Pt2Mo-type MoNi₂ (No. 71), under biaxial strain of -1.5% in the (001) plane; LDA; N(E) within ~0.2 eV of EF 0.697 states/eV per atom; average band velocity magnitude at EF 3.846 10⁵ m/s
iron digermanide (No. 140), uniaxial strain ε = -2.4% along [001]; HSE06; theoretical E_gap 0.00 eV [experiment: unstrained FeGe2 (I4/mcm): band gap 0 eV (metallic, no gap)]
LaNbO4 (Cmc21); HSE06+BSE (remark: doubtful); lowest direct exciton binding energy 0.514 eV; E_opt (first bright exciton) 4.144 eV; index of refraction n at a wavelength of 589 nm accounting for electron-hole attraction 2.348 [experiment: LaNbO4 (C2/c): refractive index 2.105 (at 589 nm, middle principal value)]
Li₂ZnSnSTe₃ (No. 8); PET-OMat-S (machine-learned potential); volume per atom 28.9 Å3/atom